- PbLa4Sb2 (#122): r2SCAN+rVV10 formation energy -1.17 eV per atom
- Tl4Sc5 (#193): r²SCAN formation energy -0.37 eV per atom
- WC-type VN: r²SCAN formation energy -1.36 eV per atom; vs experiment: VN (Fm-3m): formation enthalpy -217.1 kJ/mol (combustion calorimetry)
- Ni2Mg3La3 (#12): r²SCAN formation energy -0.19 eV per atom
- ZrHf4C4 (#12): r²SCAN formation energy -1.00 eV per atom
- Mg7RuBe8Si16P32 (P1): r²SCAN formation energy -0.41 eV per atom
- Fe2TbB2 (#139), non-spin-polarized: r²SCAN formation energy -0.28 eV per atom
- Na12Co4NbO28C4P3 (#1): r2SCAN+U formation energy -2.12 eV per atom
- Sn4Mg3La2 (#64): r²SCAN formation energy -0.57 eV per atom
- SnSb3 (#166): r²SCAN formation energy 0.04 eV per atom
- Ir7CoSr24O48 (#2): r²SCAN formation energy -2.29 eV per atom
- BeTa2Si (#11): r²SCAN formation energy -0.61 eV per atom
- Pt7Li (#225): r²SCAN formation energy -0.27 eV per atom
- Cs6Cr2O7 (P21/c): HSE formation energy -1.71 eV per atom
- AlCu2BS4 (#82): HSE formation energy -0.71 eV per atom
- Mg2ZnS3 (Cc): r²SCAN formation energy -1.42 eV per atom